Computed values

We ran HSE06+D3(BJ) on TaNb3Se2 (P4mm) (+3% biaxial strain in the (001) plane) and found that its volume is 18 Å³ per atom.

In the lab, unstrained Pb2Y (Cmcm) shows a volume of 27.77 Å³/atom (diffraction). We ran HSEsol+SOC on Pb2Y (Cmcm) (-1.5% (100) biaxial strain) and found that its volume is 27 Å³ per atom.

When ZnCuPdLa (R3m) is calculated with HSE, the volume is 20 Å³ per atom.

We ran GGA-PBEsol on In3Al2P2Sb3 (R3m) and found that its volume is 29 Å³ per atom.

We ran HSE06+D3(BJ) on PdPtSn2S8 (P-1) (+1.2% biaxial strain in the (100) plane) and found that its volume is 20 Å³ per atom.

We ran MACE-MPA-0 (machine-learned potential) on Ni3Pt2 (R-3m) and found that its volume is 13 Å³ per atom.

We ran GGA-PBEsol on SnZrO4 (I41md) and found that its volume is 13 Å³ per atom.

We ran r²SCAN+D3(BJ) on In4SeS3 (Cm) (+0.5% biaxial strain in the (100) plane) and found that its volume is 28 Å³ per atom.

We ran r²SCAN+rVV10 on Co2SrGe2 (I4/mmm) and found that its volume is 17 Å³ per atom.

When ordered Cd0.375Hg0.25Zn0.375S (P3m1) is calculated with PET-MAD-S 1.6+D3(BJ) (machine-learned potential), the volume is 23 Å³ per atom.

When La2ZnPtO6 (R-3) is calculated with r²SCAN+rVV10, the volume is 12 Å³ per atom.

When ScTe2 (P-1) is calculated with PET-OMat-S (machine-learned potential), the volume is 31 Å³ per atom.

When Pt2HfCa (P4/mmm) is calculated with GGA-PBEsol, the volume is 20 Å³ per atom.

Experiment gives Pt2Mo (Immm) a volume of 15.06 Å³/atom (diffraction). We ran EAM (force field) on Pt2Mo (Immm) and found that its volume is 15 Å³ per atom.

When GaCa3O (Pm-3m) is calculated with optB88-vdW, the volume is 22 Å³ per atom.

When NiCo2Si3P6 (C2) is calculated with GGA-PBEsol, the volume is 16 Å³ per atom.

When Sn2PbSrO6 (R3) (under uniaxial strain of +0.8% in the [0001] direction) is calculated with GGA-PBEsol, the volume is 15 Å³ per atom.

When Si2GeSn (Cm) is calculated with HSE, the volume is 25 Å³ per atom.

We ran r²SCAN on wurtzite AlP (P63mc) (-1% biaxial strain in the (0001) plane) and found that its volume is 20 Å³ per atom.

As measured, Cu2ZnSnS4 (I-4) has a volume of 20.02 Å³/atom (293 K, diffraction). We ran PET-OMAD-S (machine-learned potential) on Cu2ZnSnS4 (I-42m) and found that its volume is 19 Å³ per atom.

When B2NP (P-4m2) (+0.8% (001) biaxial strain) is calculated with GFN1-xTB (tight binding), the volume is 9 Å³ per atom.

When Ga2CaSiN4 (I-42m) (3 GPa) is calculated with SevenNet-l3i5 (machine-learned potential), the volume is 12 Å³ per atom.

When BiZn5Ba4 (C2/m) is calculated with GGA-PBEsol, the volume is 29 Å³ per atom.

We ran Stillinger-Weber (force field) on Cd5ZnS4Te2 (P1) and found that its volume is 27 Å³ per atom.